PdCu2Al (F-43m) by PET-OMat-S (machine-learned potential) → volume 13.3 Å³/atom
wurtzite gallium nitride by r²SCAN → volume 11.4 Å³/atom; vs experiment: volume = 11.52 Å³/atom (diffraction)
Hf2SiGeO8 (I-4m2) by PET-OMAD-S (machine-learned potential) → volume 11.1 Å³/atom
BaAs (P-62m) by PBEsol → volume 34.8 Å³/atom